Simulation summary

CoCu<sub>5</sub> [C2/m] by LDA -> electronic density of states near the Fermi level (within about 0.4 eV) 0.805 states/eV per atom, spin polarization near the Fermi level -52.55 %, largest on-site spin moment 1.225 μB
NV<sub>2</sub>Zr [P4/nmm], cell parameters taken from ZrTa<sub>2</sub>N by PBEsol -> electronic density of states near the Fermi level (within about 0.2 eV) 0.968 states/eV per atom
AgAu2PSe4 [I222], at 1.5 GPa by HSE06 -> calculated bandgap 1.60 eV
Fe<sub>2</sub>Pd<sub>2</sub>ScZr<sub>3</sub> [I4mm] by PBEsol -> magnetic moment 0.14 Bohr magnetons per atom
MgRh5 [P-62m] by AM05 -> ΔE<sub>f</sub> -0.06 eV atom⁻¹
Au<sub>2</sub>In<sub>2</sub>SbSn [R3m] by PBEsol -> room-temperature resistivity 19.1 μΩ cm
AlGa<sub>2</sub>NSb<sub>2</sub> [P3m1] by HSE12s -> calculated bandgap 0.00 eV
BaFLaS<sub>2</sub> [P4/nmm], biaxial ε<sub>∥</sub> = +0.5%, (100) plane by HSE06 -> lattice constant c 14.76 angstrom, mass per unit volume 4.540 g/cm3, mean distance to the closest neighbouring atom 2.693 angstrom, minimum first-shell distance around La 2.595 angstrom, maximum first-shell bond length around lanthanum 2.595 angstrom, (100) out-of-plane strain -0.334 %
ordered Zr<sub>2.5</sub>Ti<sub>0.5</sub>Sn [I4/mmm] by PET-OMat-S (machine-learned potential) -> ΔE<sub>f</sub> -0.34 eV atom⁻¹
ruthenium [Fmm2] by PBEsol -> electronic density of states near the Fermi level (within about 0.2 eV) 0.769 states/eV per atom, average v<sub>F</sub> 5.922 10⁵ m/s, ΔE vs. HCP 119.2 meV per atom
GeMgSb<sub>2</sub> [I-42d], at 1.5 gigapascals by MS-B86bl -> calculated bandgap 0.61 eV
TaIrAl [P-62m] by PBEsol -> lowest optical-branch frequency at the BZ center (negative for an imaginary mode) 98.83 cm-1, phonon-induced electrical resistivity parallel to the basal plane at room temperature 69.78 μΩ cm, phonon-limited electrical resistivity ρ<sub>c</sub> at room temperature 42.09 μΩ cm, electron-phonon interaction constant lambda 0.443, mean free path of electrons at room temperature 4.322 nm
SnPo [F-43m] by r²SCAN -> V/N 48.4 Å3/atom
NiAuCd2 [R3m] by PBEsol -> C<sub>13</sub> 83.39 GPa, C<sub>33</sub> 141.4 GPa, C<sub>44</sub> 20.97 GPa, isotropic Poisson ratio (VRH) 0.409, aggregate compressional wave velocity V<sub>P</sub> 3.339 km s⁻¹, polycrystalline transverse sound velocity 1.311 km s⁻¹
antimony selenobromide [P3m1] by HSE06+D3(BJ) -> calculated bandgap 1.29 eV; vs observed: SbSeBr (SbSI type, Pnma): band gap 1.84 eV
Al<sub>3</sub>GaS<sub>2</sub>Se<sub>4</sub> [Cm] by PBEsol -> aggregate compressional wave velocity V<sub>P</sub> 3.658 km s⁻¹, polycrystalline transverse sound velocity 1.931 km s⁻¹, Debye characteristic temperature from elastic data 214.5 K
beta-gold monoselenide, uniaxially strained by +0.5% along [001] by rVV10 (remark: without LO-TO splitting) -> highest-frequency Γ mode without LO–TO splitting 207 cm-1
Be2SSe [P-4m2], at 4 GPa by PBEsol (remark: without LO-TO splitting) -> highest-frequency Γ mode without LO–TO splitting 659 cm-1
AuLaSe<sub>2</sub> [C2/m], biaxial ε<sub>∥</sub> = -2%, (001) plane by PBEsol (remark: without LO-TO splitting) -> highest-frequency Γ mode without LO–TO splitting 233 cm-1
B<sub>6</sub>Nb<sub>2</sub>W [R-3m], cell parameters taken from Mo<sub>2</sub>WB<sub>6</sub> by PET-OMat-S (machine-learned potential) (remark: without LO-TO splitting) -> highest-frequency Γ mode without LO–TO splitting 895 cm-1
cuprite (cuprous oxide), biaxial ε<sub>∥</sub> = +2%, (110) plane by r²SCAN -> lowest optical-branch frequency at the BZ center (negative for an imaginary mode) 68.23 cm-1
LiO<sub>6</sub>RuSb<sub>2</sub> [R3] by PBEsol (remark: doubtful) -> electronic density of states near the Fermi level (within about 0.2 eV) 0.493 states/eV per atom
WZnAl2 [I-4m2], +2% biaxial strain in the (001) plane by PET-OMat-S (machine-learned potential) -> V/N 15.3 Å3/atom
fluorite-type PtSn<sub>2</sub> [Fm-3m], biaxial ε<sub>∥</sub> = +2%, (111) plane by HSE06 -> V/N 23.0 Å3/atom; vs observed: unstrained PtSn2 (Fm-3m): volume 22.25 Å³/atom (diffraction)
AlHfZn [I4mm] by PET-OMat-S (machine-learned potential) (remark: without LO-TO splitting) -> highest-frequency Γ mode without LO–TO splitting 266 cm-1
LaO<sub>6</sub>Y<sub>3</sub> [Cm] by r²SCAN+rVV10 -> V/N 14.1 Å3/atom
BaSrSc4S4Se4 [C222], at 4 GPa by HSE06 -> V/N 26.1 Å3/atom
Ag<sub>3</sub>AuSn<sub>2</sub> [P-3m1] by HSE06 -> electronic density of states near the Fermi level (within about 0.2 eV) 0.274 states/eV per atom
Cl<sub>2</sub>Cs<sub>2</sub>I<sub>2</sub>Mg [I4/mmm], uniaxially strained by -2.25% along [100] by PBEsol -> strain-induced change in total energy 1.384 meV per atom, uniaxial stress (+ tensile, − compressive) -0.538 GPa
W2NbSb [P42/mmc] by optB88-vdW (remark: doubtful: it includes the strain energy of another functional's geometry) -> ΔE<sub>f</sub> 0.37 eV atom⁻¹
AgMgNaSiTe<sub>4</sub> [I-4] by r²SCAN -> lowest optical-branch frequency at the BZ center (negative for an imaginary mode) 26.92 cm-1
ordered Sc<sub>0.5</sub>Al<sub>0.5</sub>N [C2/m], uniaxially strained by +2% along [100] by r²SCAN -> strain-induced change in total energy 5.667 meV per atom, uniaxial stress (+ tensile, − compressive) 9.362 GPa